Computed values

NbZrCaBaO6 (Cm, no. 8) (superlattice with 1/1 periodicity) was studied in r2SCAN, where its enthalpy of formation equals -3.3 eV per atom.
palladium cobalt nickel silicide (Pd2CoNiSi4) (P2_1/m, no. 11) (superlattice with 2/2 periodicity) was studied in PBEsol, where its calculated E_g equals 0.0 eV.
Within PBEsol, cubic GaSb is found to have a calculated Vickers hardness (empirical relation) of 4.610 GPa, an aggregate compressional wave velocity V_P of 4.047 km/s, an aggregate shear-wave velocity V_S of 2.341 km/s and a Debye temperature Θ_D from the average sound velocity of 253.2 K. In experiments on it, the Knoop hardness is 450 kgf/mm² (25 g load, orientation-dependent), the longitudinal speed of sound is 4.26 km/s (298 K), the transverse speed of sound is 2.52 km/s and the Debye temperature is 265 K (bulk value).
CrAlTa2Ti4C4 (P-6m2, no. 187) (superlattice with 1/1 periodicity) was studied in PBEsol, where its ρ_calc equals 7.529 g/cm³, its ⟨d_NN⟩ equals 2.228 Å, its unit-cell edge length a equals 3.067 Å, its c equals 18.43 Å, its average bond length from Al to its 12 closest atoms equals 2.955 Å and its average bond length from Cr to its 12 closest atoms equals 2.907 Å.
A free-standing 2D crystal of bismuth sulfide (Bi2S3) (bilayer, parallel stacking, S over Bi) was studied in r²SCAN+D3(BJ), where its unit-cell edge length a equals 4.009 Å, its ⟨d_NN⟩ equals 2.772 Å, its thickness excluding van der Waals radii equals 16.11 Å and its spacing d between monolayer centers in the bilayer equals 9.502 Å.
Within PET-MAD-S 1.6 (machine-learned potential), intermetallic Ca3Pb (Pm-3m, no. 221) is found to have a volume per atom of 32 Å³/atom.
WMoGe2Si2 (P4mm, no. 99) (superlattice with 1/1 periodicity) was studied in PBE, where its ρ_calc equals 9.178 g/cm³, its ⟨d_NN⟩ equals 2.643 Å, its unit-cell edge length a equals 3.282 Å, its c equals 8.082 Å, its average bond length from Mo to its 10 closest atoms equals 2.677 Å and its average bond length from W to its 10 closest atoms equals 2.684 Å.
Ta6BSi2 (P-62m, no. 189) was studied in PBE, where its average DOS within approximately ±0.4 eV of the Fermi level equals 0.842 states/eV per atom.
A free-standing 2D crystal of WSTe (2L, θ = 180°, S atop Te) was studied in HSE06@PBE (remark: doubtful: the smearing may have much effect on the result), where its calculated E_g equals 0.6 eV.
Within r²SCAN+D3(BJ), a free-standing 2D crystal of SnSTe (bilayer, parallel stacking, Te over Sn) (remark: doubtful) is found to have a vacuum work function of 5.8 eV.
intermetallic Nb6InPt (Pm-3, no. 200) (superlattice with 1/1 periodicity) was studied in r2SCAN, where its volume per atom equals 18 Å³/atom.
Within PBE+D3(BJ), 3R-MoSe2 is found to have a volume per atom of 20 Å³/atom.
palladium platinum silicide (PdPtSi2) (P2_1/m, no. 11) (superlattice with 3/3 periodicity) was studied in PBEsol, where its enthalpy of formation equals -0.7 eV per atom.
Al2In2SbAs2P (Pmm2, no. 25) (superlattice with 2/2 periodicity) was studied in PBE, where its enthalpy of formation equals -0.3 eV per atom.
SiGe (Pmma, no. 51) (superlattice with 2/2 periodicity) was studied in HSE06, where its calculated E_g equals 0.9 eV. Experimentally, Si0.5Ge0.5 (alloy, amorphous) has an optical gap of 1.43 eV (film, hydrogenated a-Si,Ge:H, about 50 at.% Ge, magnetron sputtered, Tauc plot).
A sheet of CdBr2 (two layers, parallel, Br over a deeper Br) was studied in HSE06, where its calculated E_g equals 4.3 eV.
Within PET-MAD-S 1.6+D3(BJ) (machine-learned potential), a free-standing 2D crystal of molybdenum sulfide (MoS2) (double layer, 180° relative rotation, S facing a hollow of the other layer) is found to have an interlayer binding energy of the bilayer of 0.453 J m⁻².
Within MACE-MPA-0 (machine-learned potential), thallium lead iodide (TlPbI3) (Cmcm, no. 63) is found to have an enthalpy of formation of -0.8 eV per atom.
Within r2SCAN, yttrium scandium oxide (YScO3) (P-3m1, no. 164) (superlattice with 2/2 periodicity) is found to have a conduction-band effective mass of 1.03 mₑ.
Zn2HgCdS2Se2 (P3m1, no. 156) (superlattice with 1/1 periodicity) was studied in r2SCAN, where its calculated E_g equals 1.1 eV.
CrFeCN (P3m1) (4 + 4 superlattice) was studied in BLYP, where its average DOS within approximately ±0.4 eV of the Fermi level equals 0.759 states/eV per atom, its spin polarization ratio near the Fermi energy equals 3.59 % and its maximum spin magnetic moment on a single atom equals 2.158 Bohr magnetons.
Within vdW-DF-cx, molybdenum vanadium sulfide (MoVS4) (P-6m2, no. 187) is found to have an average DOS within approximately ±0.4 eV of the Fermi level of 0.354 states/eV per atom, a spin polarization ratio near the Fermi energy of -10.19 % and a maximum spin magnetic moment on a single atom of 0.472 Bohr magnetons.
Within r²SCAN+D3(BJ), a sheet of CuAl2S4 (remark: doubtful) is found to have a vacuum work function of 6.8 eV.
A free-standing 2D crystal of HfSTe was studied in PBE+D3(BJ), where its unit-cell edge length a equals 3.759 Å, its ⟨d_NN⟩ equals 2.655 Å and its thickness excluding van der Waals radii equals 3.224 Å.
LaTeCl (Pnma, no. 62) was studied in MACE-MPA-0 (machine-learned potential), where its enthalpy of formation equals -2.1 eV per atom.
Within PBE+D3(BJ), a free-standing 2D crystal of tantalum selenide (TaSe2) (two stacked monolayers, same orientation, selenium over hollow sites) is found to have a vacuum work function of 5.4 eV.
A free-standing 2D crystal of Cd2PCl (two stacked monolayers, same orientation, cadmium over hollow sites) was studied in PBE+D3, where its calculated E_g equals 0.0 eV.
A free-standing 2D crystal of cadmium fluoride (CdF2) was studied in HSE06, where its electron affinity equals 4.5 eV.
A sheet of Tl2O (two layers, parallel, Tl over O) was studied in PBEsol, where its electron affinity equals 4.1 eV.
intermetallic CoPtPdNi (Pmmm, no. 47) was studied in vdW-DF2, where its calculated E_g equals 0.0 eV.
Within PET-OMat-S (machine-learned potential), molybdenum tungsten nitride (MoWN2) (P3m1, no. 156) (superlattice with 4/4 periodicity) is found to have an enthalpy of formation of -0.4 eV per atom.
cubic AlLaO3 (Pm-3m, no. 221) was studied in r2SCAN, where its volume per atom equals 11 Å³/atom. Experiment gives it a volume of 11.11 Å³/atom (diffraction).